Calculated properties

compound; symmetry; experiment; theory; result
W2Al2S5O3; P1; -; PBEsol; "crystallographic density D_x 5.630 g/cm^3; average nearest-neighbor distance 2.047 Å; lattice parameter along the a axis 5.165 Å; lattice constant b 6.090 Å; length of lattice vector c 6.468 Å; avg. distance from O to its 3 NNs 2.029 Å"
GaSnSb; P-3m1; -; r2SCAN; "crystallographic density D_x 5.485 g/cm^3; average nearest-neighbor distance 2.653 Å; lattice parameter along the a axis 4.463 Å; length of lattice vector c 10.89 Å; mean Sn-site bond distance (CN = 4) 2.784 Å"
NiSnF6; R-3; a = 5.15 Å (powder, uncertain last digit); HSE06; "crystallographic density D_x 4.329 g/cm^3; average nearest-neighbor distance 1.974 Å; lattice parameter along the a axis 5.302 Å; length of lattice vector c 13.77 Å; mean Ni-site bond distance (CN = 4) 2.008 Å"
Mg4ZnSe2Te3; R3m; -; r2SCAN; "crystallographic density D_x 3.918 g/cm^3; average nearest-neighbor distance 2.651 Å; lattice parameter along the a axis 4.372 Å; length of lattice vector c 54.01 Å; mean Mg-site bond distance (CN = 4) 2.707 Å"
PdAuZn; I4mm; -; r2SCAN; "crystallographic density D_x 13.43 g/cm^3; average nearest-neighbor distance 2.628 Å"
Cu5Pb; R32; -; PBEsol; "crystallographic density D_x 10.69 g/cm^3; average nearest-neighbor distance 2.598 Å; lattice parameter along the a axis 4.669 Å; length of lattice vector c 12.96 Å; mean Cu-site bond distance (CN = 12) 2.678 Å"
KRbLaYTe4; P2/m; -; r2SCAN; "crystallographic density D_x 4.626 g/cm^3; average nearest-neighbor distance 3.269 Å; lattice parameter along the a axis 8.009 Å; lattice constant b 4.623 Å; length of lattice vector c 8.781 Å; lattice angle β of the conventional cell 107.7 degrees"
InGa3Sb3As; Pm; -; r2SCAN; "crystallographic density D_x 5.525 g/cm^3; average nearest-neighbor distance 2.580 Å; lattice parameter along the a axis 7.112 Å; lattice constant b 4.323 Å; length of lattice vector c 7.470 Å; lattice angle β of the conventional cell 90.12 degrees"
Mo2PtNi; P4/mmm; -; r2SCAN; "crystallographic density D_x 13.14 g/cm^3; average nearest-neighbor distance 2.638 Å; lattice parameter along the a axis 3.731 Å; length of lattice vector c 4.047 Å; mean Pt-site bond distance (CN = 12) 2.714 Å"
In2Al2P3Sb; R3m; -; r2SCAN; "crystallographic density D_x 4.103 g/cm^3; average nearest-neighbor distance 2.464 Å; lattice parameter along the a axis 4.147 Å; length of lattice vector c 40.62 Å; mean In-site bond distance (CN = 4) 2.583 Å"
NiW3B4; Cm; -; r2SCAN; "crystallographic density D_x 13.57 g/cm^3; average nearest-neighbor distance 2.033 Å; lattice parameter along the a axis 6.493 Å; lattice constant b 6.030 Å; length of lattice vector c 4.327 Å; lattice angle β of the conventional cell 109.3 degrees"
Mo4GaGeC2; P-6m2; -; r2SCAN; "crystallographic density D_x 8.600 g/cm^3; average nearest-neighbor distance 2.269 Å; lattice parameter along the a axis 3.104 Å; length of lattice vector c 12.73 Å; mean Mo-site bond distance (CN = 3) 2.121 Å"
ScCoNiB2; I-4m2; -; r2SCAN; "crystallographic density D_x 6.094 g/cm^3; average nearest-neighbor distance 2.126 Å; lattice parameter along the a axis 3.432 Å; length of lattice vector c 8.521 Å; mean Sc-site bond distance (CN = 16) 2.674 Å"
Co3RhFe2Ga2; Fmmm; -; r2SCAN; "crystallographic density D_x 9.089 g/cm^3; average nearest-neighbor distance 2.494 Å; lattice parameter along the a axis 5.856 Å; lattice constant b 8.076 Å; length of lattice vector c 8.202 Å; avg. distance from Co to its 8 NNs 2.507 Å"
PbTaF6; R-3; -; PBEsol; "crystallographic density D_x 5.409 g/cm^3; average nearest-neighbor distance 2.008 Å; lattice parameter along the a axis 6.998 Å; length of lattice vector c 10.91 Å; mean Ta-site bond distance (CN = 6) 1.924 Å"
MoSeTe; P-3m1; -; rVV10; "crystallographic density D_x 7.048 g/cm^3; average nearest-neighbor distance 2.685 Å; lattice parameter along the a axis 3.487 Å; length of lattice vector c 13.54 Å; mean Mo-site bond distance (CN = 6) 2.685 Å"
NiAl4Pb; P4/mmm; -; r2SCAN; "crystallographic density D_x 5.421 g/cm^3; average nearest-neighbor distance 2.520 Å; lattice parameter along the a axis 4.086 Å; length of lattice vector c 6.860 Å; mean Pb-site bond distance (CN = 8) 2.930 Å"
La4Se3SAt4; Cm; -; r2SCAN+D3(BJ); "crystallographic density D_x 6.011 g/cm^3; average nearest-neighbor distance 3.089 Å; lattice parameter along the a axis 22.74 Å; lattice constant b 4.847 Å; length of lattice vector c 8.408 Å; lattice angle β of the conventional cell 97.06 degrees"
KNdTe2; R-3m; a = 4.578 Å (single crystal, single-crystal X-ray diffraction); PBEsol; "crystallographic density D_x 5.015 g/cm^3; average nearest-neighbor distance 3.234 Å; lattice parameter along the a axis 4.565 Å; length of lattice vector c 24.13 Å; mean Nd-site bond distance (CN = 6) 3.144 Å"
silver aluminum sulfide; P63/mmc; AgAlS2 (chalcopyrite, I-42d): density = 3.94 g/cm³; r2SCAN; "crystallographic density D_x 4.202 g/cm^3; average nearest-neighbor distance 2.372 Å; lattice parameter along the a axis 3.530 Å; length of lattice vector c 14.58 Å; mean Ag-site bond distance (CN = 2) 2.360 Å"
PdPt; R-3m; -; PBEsol; "crystallographic density D_x 16.95 g/cm^3; average nearest-neighbor distance 2.741 Å; lattice parameter along the a axis 2.751 Å; length of lattice vector c 27.04 Å; mean Pd-site bond distance (CN = 12) 2.747 Å"
SrCaZnBi2; Cmc21; -; r2SCAN; "crystallographic density D_x 6.464 g/cm^3; average nearest-neighbor distance 3.014 Å; lattice parameter along the a axis 4.707 Å; lattice constant b 18.01 Å; length of lattice vector c 7.407 Å; avg. distance from Bi to its 2 NNs 2.852 Å"
Sr2CaCo3Si6; C2/m; -; PBEsol; "crystallographic density D_x 4.390 g/cm^3; average nearest-neighbor distance 2.500 Å; lattice parameter along the a axis 6.700 Å; lattice constant b 11.60 Å; length of lattice vector c 5.894 Å; lattice angle β of the conventional cell 112.2 degrees"
Cs4K3RbTe4; P-43m; -; r2SCAN; "crystallographic density D_x 3.170 g/cm^3; average nearest-neighbor distance 3.744 Å; lattice parameter along the a axis 8.671 Å; avg. distance from Rb to its 4 NNs 3.788 Å; avg. distance from K to its 4 NNs 3.744 Å"